Computed values

r²SCAN predicts that scheelite-type BaWO4 [I41/a] has a volume per atom of 16.9 Å³ per atom.
r²SCAN gives Mg1 Sn1 [Pm-3m] (remark: doubtful) a ⟨vF⟩ of 13.98 10⁵ m/s.
HSE gives As2 Au1 Cs4 Cu1 [C2/m] a calculated minimum direct band gap of 1.718 eV.
SevenNet-0 (machine-learned potential) gives LiAuF2 [R-3m] (remark: without LO-TO splitting) a maximum zone-center phonon frequency (no LO-TO splitting) of 475 cm^-1.
GGA-PBEsol predicts that ScTi2Cr3 [P4/mmm] (+1.2% biaxial strain in the (001) plane) (remark: doubtful) has an ε⊥ (normal to the (001) plane) of -0.896 %.
HSE predicts that YbPt [Pm-3m] has a volume per atom of 21.2 Å³ per atom. When YbPt (Pnma) is measured, the volume is 20.63 Å³/atom (diffraction).
GGA-PBEsol gives Co1 Mn2 Ni3 W6 [P4mm] a degree of spin polarisation around EF of -8.56 %.
LDA gives Cu1 In1 O1 Te1 [P4/nmm] an average DOS within approximately ±0.2 eV of the Fermi level of 0.357 states/eV per atom.
MACE-MPA-0+D3(BJ) (machine-learned potential) predicts that tetragonal CsAuBr₃ perovskite [I4/mmm] (-2.4% (001) biaxial strain) has a volume per atom of 33.1 Å³ per atom.
r²SCAN+D3(BJ) gives C2N2S2Se [Pnma] (at 1 GPa) a direction-averaged hole mass mh (harmonic mean) of 1.941 m₀.
GGA-PBEsol gives Lu1 Ni1 Rh2 [P4/mmm] (lattice fixed to that of LuPt₂Ni) an avg. NN distance rNN of 2.792 Å and a mean Rh-site bond distance (CN = 12) of 2.793 Å.
GW (G0W0@r²SCAN) predicts that HfGeN2O [Cc] (-1% biaxial strain in the (001) plane) has a calculated Eg of 4.92 eV.
PET-OMat-S (machine-learned potential) gives Au1 In2 Ni3 [P6/mmm] a volume per atom of 17.2 Å³ per atom.
MACE-MPA-0 (machine-learned potential) gives Ag2 O1 Sn1 Te3 Zn1 [Cm] an incompressibility of 40 GPa.
PBEsol+D3(BJ) predicts that Au2 S3 Se1 Si1 Zn1 [Cm] has a calculated minimum direct band gap of 1.254 eV.
r²SCAN predicts that Ag3Zn2F7 [I4/mmm] (at 8 GPa) has a volume per atom of 12.3 Å³ per atom.